Simulation summary

| formula | space group | case | observed | method | result |
|---|---|---|---|---|---|
| half-Heusler SnAuMg | - | - | - | derived from the RPA on formation and cohesion (on PBEsol's orbitals) | formation energy per Mg atom by the RPA -1.37 eV |
| RhFeV₆ | Pm3̄, cubic | - | - | DFT-r2SCAN | net moment 0.00 μB per atom |
| Zn₄KAs₃ | Cmcm, orthorhombic | - | - | DFT-r2SCAN | volume 22.6 Å³ per atom |
| CaMnF6 | R-3 | - | - | r²SCAN+U | volume 13.8 Å³ per atom |
| AuNa₂As | P3₁21, trigonal | - | - | DFT-r2SCAN | theoretical band gap 1.26 eV |
| full-Heusler GaNbRu₂ | - | - | - | DFT-HSE06 | theoretical band gap 0.07 eV |
| CuYbGe | P6₃/mmc, hexagonal | - | - | DFT-r2SCAN | shear modulus 40 GPa; Young's modulus 101 GPa |
| ZrBeS₂ | P6₃mc, hexagonal | - | - | the learned potential PET-MAD, at its own relaxed structure and not DFT's | volume in a learned potential, at its own relaxed structure 16.31 Å³ per atom; formation energy in a learned potential, at its own relaxed structures -1.307 eV per atom; energy above rivals in a learned potential, at its own relaxed structures 245 meV per atom |
| PbCl2 | Fm-3m | - | PbCl2 (Pnma): density = 5.85 g/cm³ (293 K), cohesive energy = 797.8 kJ/mol (298 K) | DFT-r2SCAN | density 5.37 g/cm³; energy above competing phases 19 meV/atom; cohesive energy 3.18 eV/atom |
| Pt₂Lu₂La | Pnma, orthorhombic | - | - | DFT-PBEsol | volume 24.0 Å³ per atom |
| SrGeB₂O₆ | P2₁/c, monoclinic | - | - | PBE0 | theoretical band gap 7.17 eV |
| Ca2Ir3Al | R-3m | - | - | DFT-r2SCAN | net moment 0.00 μB per atom |
| HgSe | R-3 | - | HgSe (F-43m): formation enthalpy = -43.3 kJ/mol | DFT-r2SCAN | energy of formation -0.20 eV per atom |
| Tl2Te3 | Immm | - | Tl2Te3 (Cc): volume = 32.91 Å³/atom (diffraction) | r²SCAN+rVV10 | volume 34.0 Å³ per atom |
| RuC₃O₃Br₂ | C2/m, monoclinic | - | - | r²SCAN+rVV10 | energy of formation -0.76 eV per atom |
| Li₅N₃H₄ | P1, triclinic | - | - | DFT-PBE | bulk modulus 36 GPa |
| B₂O₃ | P3₂, trigonal | - | B2O3 (amorphous): density = 1.843 g/cm³ | DFT-HSE06 | theoretical least direct gap 10.54 eV; density 3.16 g/cm³ |
| MgCoIO6 | P312 | compare: mixture | - | RPBE against the same mixture | energy in RPBE above the mixture of its competing phases 51 meV per atom |
| ilmenite TiNiO₃ | R3̄, rhombohedral | - | density = 5.097 g/cm³ | r²SCAN+rVV10 | density 5.17 g/cm³; energy above competing phases -13 meV/atom; cohesive energy 6.20 eV/atom |
| AlIr₄Fe₃ | Im3̄m, cubic | - | - | DFT-r2SCAN | net moment 0.00 μB per atom |
| ZrCu₃Cs₂F₁₂ | R3̄m, rhombohedral | - | - | DFT-r2SCAN | density 4.26 g/cm³; energy above competing phases 1 meV/atom; cohesive energy 4.39 eV/atom |
| Rb2Ni3S4 | Fmmm | - | - | evGW0 | theoretical band gap 1.81 eV |
| PdTeSe₄ | P1̄, triclinic | - | - | r²SCAN+rVV10 | energy of formation -0.10 eV per atom |
| Ti2Nb4HgZn | Pmmm | - | - | DFT-r2SCAN | energy of formation -0.01 eV per atom |